Calculated properties

We ran rev-vdW-DF2 on TaNb2WS8 in P-6m2 and found that its V/N is 19.1 Å^3/atom.

Experimentally, C12H14Cl2N2O8 (P-1) has a volume of 10.17 Å³/atom (120 K, diffraction). When C₁₂H₁₄Cl₂N₂O₈ in #2 is calculated with r²SCAN+D3(BJ), the V/N is 9.9 Å^3/atom.

We ran DFT (PBEsol) on Cu₂HgPbS₃Se in #8 and found that its V/N is 22.5 Å^3/atom.

When Sc₂TiN₃ in #63 is calculated with r²SCAN+D3(BJ), the V/N is 10.5 Å^3/atom.

When ordered Sn₀.₅Ge₀.₅Se in #6 (-1.5% uniaxial strain parallel to [010]) is calculated with r²SCAN+rVV10, the V/N is 25.5 Å^3/atom.

In experiments on VCo3 (P6/mmm), the volume is 11.21 Å³/atom (diffraction). When L12 VCo₃ is calculated with SOGGA, the V/N is 10.3 Å^3/atom.

When Mo₄Ru₆CoNi in #8 (+1.5% uniaxial strain parallel to [001]) is calculated with r2SCAN meta-GGA, the V/N is 13.8 Å^3/atom.

We ran r2SCAN meta-GGA on MnRhNiAl in #47 and found that its V/N is 12.9 Å^3/atom.

We ran rev-vdW-DF2 on ordered TiSi₀.₅Ge₀.₅ in #47 and found that its V/N is 15.5 Å^3/atom.

We ran HSE06 hybrid DFT on Ba2Sr2Se3Te in Pmmm (-1% biaxial strain in the (001) plane) and found that its V/N is 35.2 Å^3/atom.

We ran HISS on ordered Ge₀.₅Sn₀.₅VC in #119 and found that its V/N is 16.7 Å^3/atom.

We ran rev-vdW-DF2 on In7GaSe4S4 in P3m1 (+0.75% uniaxial strain along [0001]) and found that its V/N is 27.9 Å^3/atom.